We ran rVV10 on ZnIn2Te4 in I-4 and found that its calculated Eg (direct) is 0.61 eV. Measurements on ZnIn2Te4 (I-4) find a smallest direct gap of 1.87 eV (reflectivity).
We ran LDA on pseudowollastonite-type strontium metasilicate and found that its cell parameter a is 12.141 Å, its b-axis lattice constant is 7.029 Å, its unit cell dimension c is 10.741 Å and its lattice angle β is 111.60 °. In the lab, it shows a = 12.305, b = 7.129, c = 10.861 Å (single crystal, single-crystal diffraction, on the paper's own axes).
When B2 LaMg is calculated with r²SCAN+rVV10, the cell volume per atom is 31.1 Å³/atom. Experimentally, it has a volume of 31.17 Å³/atom (diffraction).
We ran r²SCAN0 on magnesium monoxide in Fm-3m, no. 225 and found that its cell parameter a is 4.175 Å. Experimentally, it has a = 4.2 Å (rock salt, powder XRD).
We ran MS2 on Sc5Pb3 in P6_3/mcm, no. 193 and found that its cell parameter a is 8.485 Å and its unit cell dimension c is 6.137 Å. When it is measured, a = 8.467, c = 6.158 Å (diffraction).
We ran optB88-vdW on cubic diamond (carbon) and found that its calculated energy band gap is 4.29 eV. In experiments on it, the band gap is 5.47 eV (diamond, undoped).
When zincospiroffite (Zn2Te3O8) is calculated with r²SCAN (remark: of the electrons alone, at long wavelengths), the n is 2.01 and the birefringence is 0.252.
When berthierite (FeSb2S4) in Pnma, no. 62 is calculated with GGA-PBE, the Fe spin moment is 0.00 μ_B.
We ran vdW-DF2 on KIn(TeO3)2 in Pnma and found that its ΔHf is -1.50 eV per atom.
When Cr3C2 in Pnma is calculated with vdW-DF3-opt2, the Cr spin moment is 0.00 μ_B and the C spin moment is 0.00 μ_B.
We ran HSE on K3SmAs2S8 in C2/c, no. 15 and found that its cell volume per atom is 29.1 Å³/atom. As measured, it has a volume of 27.49 Å³/atom (220 K, diffraction).
When Na2ZnSn2S6 in Fdd2, no. 43 (using the r2SCAN-rVV10 relaxed structure) is calculated with PBEsol-1/2, the calculated Eg (direct) is 2.58 eV. Experimentally, it has a band gap of 2.71 eV (orthorhombic).
When LiYbW2O8 in P2/c is calculated with BLYP, the cell parameter a is 5.030 Å, the b-axis lattice constant is 6.155 Å, the unit cell dimension c is 11.105 Å and the lattice angle β is 115.56 °.
When B2 ScRh in Pm-3m, no. 221 is calculated with BEEF-vdW, the cell parameter a is 3.238 Å. Experiment gives it a = 3.206 Å (CsCl type).
When CaCl2-type calcium dibromide in Pnnm, no. 58 is calculated with r²SCAN, the ΔHf is -2.31 eV per atom. Measurements on it find a formation enthalpy of -675 kJ/mol (298 K).
We ran revPBE+D3 on zirconium(IV) silicate in I4_1/amd, no. 141 and found that its total (electronic + ionic) dielectric constant is 13.3. In the lab, it shows a static permittivity of 12 (zircon, ceramic, approximate value).